{"formula": "monoclinic InAl3NAs3", "sg": "Cm, no. 8", "case": "neutral point defect In_As (site 1 of 2), 32-atom cell", "xc": "HSE", "theoretical widest gap near the Fermi level [eV]": 0.550, "theoretical gap between filled and empty levels [eV]": 0.550, "net spin moment of the cell [μB]": 0.006, "largest spin moment on one atom [μB]": 0.000}
{"formula": "Ba2ZnGe2O7", "sg": "P-421m", "case": "Sb substituting for Ge, 1 in 4", "xc": "DFT-LDA", "theoretical widest gap near the Fermi level [eV]": 1.578, "theoretical gap between filled and empty levels [eV]": 0.155}
{"formula": "Pb2CdS2Se", "sg": "P3m1", "case": "neutral Se-on-S antisite (next to 3 Cd and 3 Pb), 24-atom cell", "xc": "HSE", "theoretical widest gap near the Fermi level [eV]": 1.210, "theoretical gap between filled and empty levels [eV]": 1.210}
{"formula": "tetragonal niobium dioxide", "sg": "I41/a, no. 88", "xc": "GGA-PBE", "theoretical widest gap near the Fermi level [eV]": 1.470, "theoretical gap between filled and empty levels [eV]": 0.206, "expt.": "NbO2 (distorted rutile, body-centred tetragonal, I41/a): band gap = 0.85 eV (film, optical absorption)"}
{"formula": "trigonal Al8Se5S3", "sg": "P3m1, no. 156", "case": "neutral point defect Va_Se (site 5 of 5), 48-atom cell", "xc": "PBE0@PBE", "remark": "doubtful", "theoretical widest gap near the Fermi level [eV]": 2.324}
{"formula": "orthorhombic Sn2SiGeO8", "sg": "Immm, no. 71", "case": "neutral point defect Ge_Sn, 24-atom cell", "xc": "PBE0@PBE", "theoretical widest gap near the Fermi level [eV]": 3.799, "theoretical gap between filled and empty levels [eV]": 3.799}
{"formula": "tetragonal Ga2AsP", "sg": "P-4m2, no. 115", "case": "neutral point defect Va_Ga (next to 4 P), 32-atom cell", "xc": "GGA-PBE", "theoretical widest gap near the Fermi level [eV]": 0.683, "theoretical gap between filled and empty levels [eV]": 0.000, "expt.": "undoped Ga2AsP (alloy, F-43m): band gap = 2.0 eV (300 K)"}
{"formula": "monoclinic AlBN2", "sg": "Cm, no. 8", "case": "point defect C_N (4-fold site), 1 in 16", "xc": "LAK", "theoretical widest gap near the Fermi level [eV]": 1.562, "theoretical gap between filled and empty levels [eV]": 1.487}
{"formula": "InGaAl2N4", "sg": "P-42m", "xc": "mBJ", "theoretical widest gap near the Fermi level [eV]": 2.760, "theoretical gap between filled and empty levels [eV]": 2.760}
{"formula": "CdI2-type tin diselenide", "xc": "HSE06@PBE", "theoretical widest gap near the Fermi level [eV]": 1.435, "theoretical gap between filled and empty levels [eV]": 1.435, "expt.": "band gap = 1.0 eV"}
{"formula": "monoclinic Ge4SSeTe2", "sg": "Pm, no. 6", "xc": "rVV10", "theoretical widest gap near the Fermi level [eV]": 0.694, "theoretical gap between filled and empty levels [eV]": 0.694}
{"formula": "ZrSnSSe3", "sg": "P3m1", "xc": "LAK", "theoretical widest gap near the Fermi level [eV]": 1.075, "theoretical gap between filled and empty levels [eV]": 1.075}
{"formula": "trigonal sodium disulfide", "sg": "P31m, no. 157", "case": "neutral point defect Na_i, 36-atom cell", "xc": "GGA-PBEsol", "remark": "doubtful", "theoretical widest gap near the Fermi level [eV]": 0.431}
{"formula": "MgScGaSnN4", "sg": "Pm", "case": "Si substituting for N (next to 1 Ga, 2 Mg and 1 Sn), under +3.6% of biaxial strain in the (100) plane (on the ordered crystal's own axes), 1 in 16", "xc": "HSE", "theoretical widest gap near the Fermi level [eV]": 1.014, "theoretical gap between filled and empty levels [eV]": 1.014, "net spin moment of the cell [μB]": 1, "largest spin moment on one atom [μB]": 0.234}
{"formula": "half-Heusler ScPtSb", "xc": "rev-vdW-DF2", "theoretical widest gap near the Fermi level [eV]": 0.629, "theoretical gap between filled and empty levels [eV]": 0.629}
{"formula": "triclinic manganese aluminum oxide MnAlO3", "sg": "P-1, no. 2", "case": "point defect Zn_Mn, 1 in 6", "xc": "GGA-PBE", "theoretical widest gap near the Fermi level [eV]": 0.810, "theoretical gap between filled and empty levels [eV]": 0.195}
{"formula": "rhombohedral manganese sulfide", "sg": "R-3m, no. 166", "xc": "GGA-PBEsol", "theoretical widest gap near the Fermi level [eV]": 0.781, "theoretical gap between filled and empty levels [eV]": 0.781}
{"formula": "tetragonal Ga2PSb", "sg": "P-4m2, no. 115", "case": "neutral point defect P_Sb, under +1% of biaxial strain in the (001) plane, 32-atom cell", "xc": "HSE06@PBE", "theoretical widest gap near the Fermi level [eV]": 0.774, "theoretical gap between filled and empty levels [eV]": 0.774}
{"formula": "ilmenite lithium niobate", "xc": "PBE0@PBE", "theoretical widest gap near the Fermi level [eV]": 6.630, "theoretical gap between filled and empty levels [eV]": 6.630, "expt.": "LiNbO3 (R3c): band gap = 4.0 eV (approximate value)"}
{"formula": "hexagonal cadmium telluride", "case": "under -3% of biaxial strain in the (0001) plane", "xc": "DFT-LDA", "theoretical widest gap near the Fermi level [eV]": 0.330, "theoretical gap between filled and empty levels [eV]": 0.330, "expt.": "CdTe (P63mc): band gap = 1.47 eV (film, UV-Vis absorption)"}
{"formula": "TiSiC2", "sg": "P63mc", "xc": "HSE", "theoretical widest gap near the Fermi level [eV]": 1.675, "theoretical gap between filled and empty levels [eV]": 1.675}
{"formula": "orthorhombic tungsten molybdenum sulfide W3MoS8", "sg": "Imm2, no. 44", "case": "neutral point defect Va_S (site 2 of 4), 24-atom cell", "xc": "PBE+D3(BJ)", "theoretical widest gap near the Fermi level [eV]": 0.448, "theoretical gap between filled and empty levels [eV]": 0.448, "expt.": "Mo0.25W0.75S2 (alloy, P63/mmc): band gap = 2.27 eV (1 layer, 300 K, scanning tunnelling spectroscopy)"}
{"formula": "trigonal indium aluminum nitride InAlN2", "sg": "P3m1, no. 156", "case": "point defect Cd_In, under +1.5% of biaxial strain in the (0001) plane (on the ordered crystal's own axes), 1 in 9", "xc": "HSE", "theoretical widest gap near the Fermi level [eV]": 1.441, "theoretical gap between filled and empty levels [eV]": 0.000, "net spin moment of the cell [μB]": 0.998, "largest spin moment on one atom [μB]": 0.178, "expt.": "Al0.5In0.5N (alloy, wurtzite, P63mc): optical gap = 2.56 eV (film, sputtered on sapphire, degenerate n-type 10^20-10^21 cm-3, Burstein-Moss shifted)"}
{"formula": "orthorhombic Al4PAs2Sb", "sg": "Pmm2, no. 25", "case": "point defect Si_P, 1 in 4", "xc": "GGA-PBEsol", "theoretical widest gap near the Fermi level [eV]": 0.646, "theoretical gap between filled and empty levels [eV]": 0.000}